Computed values

TaNb$_5$ (#65) (with the lattice vectors of TaMo$_5$) was studied in DFT-PBEsol, where its D(E) averaged from about 0.2 eV below to about 0.2 eV above E$_F$ equals 1.284 states/eV per atom.
Within DFT-HSE06, Ti$_4$Ni$_3$ (#191) is found to have a D(E) averaged from about 0.2 eV below to about 0.2 eV above E$_F$ of 0.637 states/eV per atom.
Within r2SCAN+D3(BJ), Te (#69) is found to have a D(E) averaged from about 0.4 eV below to about 0.4 eV above E$_F$ of 0.624 states/eV per atom and a Γ-point frequency of the computational cell's topmost phonon branch of 140.6 cm-1.
Within DFT-r2SCAN, double perovskite Sr$_2$AlTaO$_6$ (ε = +2.4% along [001], all other strain components zero) is found to have a wavenumber of the lowest-lying optical phonon at the Brillouin zone centre (negative if imaginary) of 10.77 cm-1.
BeZnSi$_2$P$_4$ (#82) was studied in PET-MAD-S 1.6 (machine-learned potential), where its elastic constant C$_{44}$ equals 77.79 GPa, its Poisson's ratio (Voigt–Reuss–Hill average) equals 0.218, its longitudinal sound velocity v$_l$ (polycrystalline) equals 7.570 km s⁻¹, its transverse sound velocity v$_t$ of the polycrystalline aggregate equals 4.546 km s⁻¹ and its Debye temperature derived from elastic moduli equals 572.9 K.
Within DFT (LDA), TiZn$_2$Ga (#123) (with the lattice vectors of VZn$_2$Ga) is found to have a D(E) averaged from about 0.2 eV below to about 0.2 eV above E$_F$ of 0.336 states/eV per atom and an average Fermi velocity of 5.503 10⁵ m/s.
ordered In$_{0.2}$Ga$_{0.8}$Sb$_{0.6}$P$_{0.4}$ (#44) was studied in DFT-r2SCAN (remark: doubtful: the gap is so narrow that the bands may be inverted), where its electron effective mass m* equals 0.05 m0.
ordered K$_{1.5}$Na$_{0.5}$Mo$_{0.5}$W$_{0.5}$O$_4$ (#156) (+1% strain applied along the [11$\bar{2}$0] axis) was studied in MACE-MPA-0 (machine-learned potential) (remark: doubtful: the cells may differ in a second way, such as a distortion that only some of them made, so their differences needn't come from the stated change), where its ΔE vs. the undeformed cell equals -1.615 meV atom⁻¹ and its applied uniaxial stress (σ > 0 for tension) equals -0.615 GPa.
Within CAM-B3LYP, AgIn2SbTe2 (I-4m2) is found to have a V/N of 34.7 Å³/atom.
Li$_3$TaS$_4$ (#215) was studied in DFT (LDA), where its hole eff. mass (directional harmonic avg.) equals 1.826 m0.
NaAgCdGeSe4 (I-4) (+1% uniaxial strain along [100], other dimensions held) was studied in evGW@r2SCAN, where its calculated lowest direct bandgap equals 2.182 eV.
Cd3Zn2Te5 (Imm2) was studied in DFT-r2SCAN, where its hole eff. mass (directional harmonic avg.) equals 0.248 m0.
TiCu2Sb (P4/mmm) was studied in MS-B86bl, where its calculated band gap equals 0.00 eV.
Within DFT-HSE06, W2SiGe (P2/m) is found to have a calculated band gap of 0.00 eV.
Sr$_2$Sb$_2$O$_7$ (#74) (-0.8% (001) biaxial strain) was studied in MACE-MPA-0 (machine-learned potential), where its V/N equals 13.9 Å³/atom.
Within PET-OMAD-S (machine-learned potential), WPd$_2$ (#71) is found to have a V/N of 14.6 Å³/atom.
Within DFT-HSE06, Zr4C2SbTe (P-6m2) (remark: doubtful: it includes the strain energy of another functional's geometry) is found to have a formation energy of -1.01 eV per atom.
Within DFT-r2SCAN, Ta$_2$V$_3$Fe (#166) is found to have a wavenumber of the lowest-lying optical phonon at the Brillouin zone centre (negative if imaginary) of 141.8 cm-1.
Sc$_2$Co$_3$Ga (#166) was studied in LDA (VWN), where its calculated band gap equals 0.00 eV.
Within vdW-DF-C09, CsNaHgSe$_2$ (#119) (with the lattice vectors of CsNaHgTe$_2$) (remark: without LO-TO splitting) is found to have a highest Γ-point phonon frequency of 208 cm-1.
Within LMBJ, RbAgGaF5 (Pmmm) is found to have an electron effective mass m* of 0.83 m0.
Experimentally, BiSeBr (Pnma) has a highest zone-centre phonon of 180 cm⁻¹ (film, Raman). Within PET-MAD-S 1.6+D3(BJ) (machine-learned potential), BiSeBr (#186) (under biaxial strain of +2.25% in the (0001) plane, other dimensions fixed) (remark: without LO-TO splitting) is found to have a highest Γ-point phonon frequency of 180 cm-1.
TiMoSi2 (Pmm2) was studied in DFT-PBEsol, where its K$_0$ equals 176 GPa.
Nb$_4$Mo (#87) (+0.5% (001) biaxial strain) was studied in DFT-r2SCAN, where its wavenumber of the lowest-lying optical phonon at the Brillouin zone centre (negative if imaginary) equals 161.8 cm-1.